With rev-vdW-DF2, we obtain for Sc2Ge2Te5 (space group P-3m1) ((10-10)-plane biaxial strain: +1.6%) a cell volume per atom of 29.2 Å^3/atom.
Calculations on AlGaB2N4 (space group Amm2) (uniaxially strained by +2% along [100]) with SevenNet-l3i5+D3(BJ) (machine-learned potential) yield an elastic strain energy of 4.520 meV atom⁻¹ and a σ (uniaxial, tension positive) of 8.591 GPa.
With r2SCAN, we obtain for anatase titanium dioxide a cell volume per atom of 11.4 Å^3/atom. Experiment gives TiO2 (I41/amd) a volume of 11.37 Å³/atom (298 K, diffraction).
Calculations on In4La3Ge (space group I4/mcm) ((110)-plane biaxial strain: -0.75%) with PBEsol yield an ε_⊥ (normal to the (110) plane) of 1.091 %.
Calculations on MgHgSeTe (space group P3m1) with PBE (remark: doubtful: the gap is so narrow that the bands may be inverted) yield a harmonic average of the effective mass of holes over crystal directions of 0.093 m_0.
Calculations on FeMnAs (space group P-62m) ((10-10)-plane biaxial strain: +3%) with PET-OMat-S (machine-learned potential) yield an elastic strain energy of 14.03 meV atom⁻¹ and a half-trace of the in-plane stress tensor (compression negative) of 5.587 GPa.
Calculations on m-zirconia with PBE yield a minimum Zr–neighbor distance d_min of 2.052 angstrom.
With PBEsol, we obtain for ordered Hf0.5Ti0.5O2 (space group I-4m2) (remark: doubtful: it includes the strain energy of another functional's geometry) a ΔH_f of -3.28 eV/atom. Measurements on HfTiO4 (orthorhombic alpha-PbO2 type, disordered, Pbcn) find a formation enthalpy of -2034 kJ/mol (powder, 298 K, oxide-melt solution calorimetry with tabulated oxide enthalpies).
With PBE, we obtain for Sn2NiCuAg4 (space group Pm) a computed energy band gap of 0.00 eV.
With MACE-MPA-0 (machine-learned potential), we obtain for Pb3C2Ge (space group P63mc) (remark: doubtful: it includes the strain energy of another functional's geometry) a ΔH_f of 1.11 eV/atom.
With SevenNet-l3i5 (machine-learned potential), we obtain for InGaBAs3 (space group P3m1) a modulus of rigidity (Hill average) of 19.77 GPa, a Hill-averaged Young's modulus of 53.17 GPa, a single-crystal elastic constant C11 of 73.38 GPa, a single-crystal elastic constant C12 of 45.85 GPa, a single-crystal elastic constant C13 of 38.40 GPa and a single-crystal elastic constant C33 of 133.7 GPa.
Calculations on AlGa2P3 (space group P3m1) with SevenNet-l3i5 (machine-learned potential) yield a modulus of rigidity (Hill average) of 40.15 GPa, a Hill-averaged Young's modulus of 102.7 GPa, a single-crystal elastic constant C11 of 139.1 GPa, a single-crystal elastic constant C12 of 51.09 GPa, a single-crystal elastic constant C13 of 42.00 GPa and a single-crystal elastic constant C33 of 150.1 GPa.
With PBEsol, we obtain for Cu3Mn2 (space group C2/m) ((001)-plane biaxial strain: +3%, cell clamped out of plane) a D(E) averaged from about 0.2 eV below to about 0.2 eV above E_F of 0.714 states/eV per atom, a spin polarisation of the electronic states near the Fermi level of -40.92 %, a largest local spin magnetic moment μ_spin of 3.278 μB, an elastic strain energy of 16.42 meV atom⁻¹ and a half-trace of the in-plane stress tensor (compression negative) of 7.343 GPa.
With PBE, we obtain for Cr2Tl (space group I4/mmm) a ΔH_f of 0.62 eV/atom.
With PBE, we obtain for ordered Hf0.5Zr0.5O2 (space group R-3m) (remark: doubtful: it includes the strain energy of another functional's geometry) a ΔH_f of -3.38 eV/atom.
With MACE-MPA-0+D3(BJ) (machine-learned potential), we obtain for GaInSc2O6 (space group P-6m2) a cell volume per atom of 12.2 Å^3/atom.
With vdW-DF, we obtain for Co2LaKO6 (space group P4/mmm) (remark: doubtful: it includes the strain energy of another functional's geometry) a ΔH_f of -1.80 eV/atom.
With MACE-MPA-0 (machine-learned potential), we obtain for IrRuCr6N2 (space group P4/mmm) a single-crystal elastic constant C44 of 90.72 GPa.
Calculations on AlScLa2O6 (space group P4/mmm) with PBEsol yield a computed minimum direct energy gap of 2.850 eV.
Calculations on HfMoO5 (space group Pm) with PET-MAD-S 1.6+D3(BJ) (machine-learned potential) (remark: without LO-TO splitting) yield a highest-frequency Γ mode without LO–TO splitting of 893 cm^-1.
Calculations on In3Ag2Au3Pd4 (space group P-3m1) (at 12 GPa) with r2SCAN yield a volume change of -7.055 %.
With PBEsol, we obtain for ordered LiCl0.8Br0.2 (space group I4/mmm) (at 4 GPa) (remark: without LO-TO splitting) a highest-frequency Γ mode without LO–TO splitting of 404 cm^-1. Experimentally, LiCl0.8Br0.2 (alloy, Fm-3m) has a highest zone-centre phonon of 189 cm⁻¹ (film, 295 K, far-infrared transmission minimum).
With r2SCAN, we obtain for AgRbO (space group I4/mmm) ((100)-plane biaxial strain: -1.5%) a cell volume per atom of 24.0 Å^3/atom. In the lab, unstrained AgRbO (I4/mmm) shows a volume of 23.74 Å³/atom (diffraction).
With HSE06@PBE, we obtain for lithium fluoride (space group I4/mmm) a computed minimum direct energy gap of 9.802 eV. In the lab, LiF (Fm-3m) shows a band gap of 14.2 eV (bulk).